With WC, we obtain for Zr3Cu4Ge2 [P-62m] a density of states within about 0.2 eV of the Fermi level of 0.362 states/eV per atom.
Calculations on Li3PS2Se2 [P21] with r2SCAN+SOC (remark: doubtful: it includes the strain energy of another functional's geometry) yield an energy relative to the Fmm2 order of -2.367 meV/atom.
Calculations on TiO2-II [Pbcn] (uniaxially strained by -3% along [010]) with DFT (PBE) yield a hole mass (harmonic mean over directions) of 1.786 m_e, an energy relative to the unstrained cell of 6.359 meV/atom and a uniaxial stress, positive in tension of -6.325 GPa. Experiment gives unstrained TiO2 (anatase, I41/amd) a hole mass of 0.8 m_e.
With PET-OMAD-S (machine-learned potential), we obtain for Ca2LaCP [P4mm] a formation energy of -0.4 eV/atom.
Calculations on NaMn2InTe4 [I-42m] with PBEsol+U yield a largest spin moment on one atom of 4.483 μB.
With rVV10, we obtain for GeSc2Se2Te2 [R3m] a formation energy of -1.1 eV/atom.
Calculations on In5Sb4Bi [R3m] with PET-OMat-S+D3(BJ) (machine-learned potential) yield a formation energy of 0.0 eV/atom.
With DFT (PBEsol), we obtain for Re3Mn3In2C2 [P4mm] (+0.5% (110) biaxial strain) (remark: not the ground state) a volume of 13 Å³/atom.
Calculations on IrPtAgAl [P4mm] with WC (remark: doubtful: it includes the strain energy of another functional's geometry) yield a formation energy of -0.2 eV/atom.
With DFT (PBEsol), we obtain for Mg2CdZnO4 [P3m1] (-1% (11-20) biaxial strain) a volume of 13 Å³/atom.
Calculations on Cs2CoSiO4 [Cmc21] (spins ferromagnetic) with DFT (PBEsol) yield a volume of 18 Å³/atom. When Cs2CoSiO4 (Cmc21) is measured, the volume is 18.46 Å³/atom (diffraction).
Calculations on Sr2ScS3F [I4mm] (3 GPa) with revPBE yield a theoretical smallest direct gap of 1.777 eV.
Calculations on ZrWAl6 [C2/m] with SevenNet-l3i5 (machine-learned potential) yield a shear modulus (Hill average) of 37.23 GPa, a Young's modulus (Hill average) of 101.8 GPa, a Poisson's ratio (Hill average) of 0.367, a longitudinal speed of sound in a polycrystal of 5.631 km/s, a transverse speed of sound in a polycrystal of 2.577 km/s and an elastic Debye temperature of 341.9 K.
Calculations on NbMoTe4 [P-6m2] (uniaxially strained by -3% along [11-20]) with rVV10 yield a density of states within about 0.2 eV of the Fermi level of 0.580 states/eV per atom, an energy relative to the unstrained cell of 6.816 meV/atom and a uniaxial stress, positive in tension of -2.522 GPa.
With DFT (PBE), we obtain for CdCu3S2Se2 [P3m1] (8 GPa) a density of states within about 0.2 eV of the Fermi level of 0.647 states/eV per atom, a shear modulus (Hill average) of 8.17 GPa, a Young's modulus (Hill average) of 23.88 GPa, an elastic constant C11 of 106.0 GPa, an elastic constant C12 of 97.22 GPa and an elastic constant C13 of 88.86 GPa.
With SevenNet-l3i5 (machine-learned potential), we obtain for CoAl3 [Pm-3m] a longitudinal speed of sound in a polycrystal of 6.649 km/s, a transverse speed of sound in a polycrystal of 3.274 km/s and an elastic Debye temperature of 459.0 K.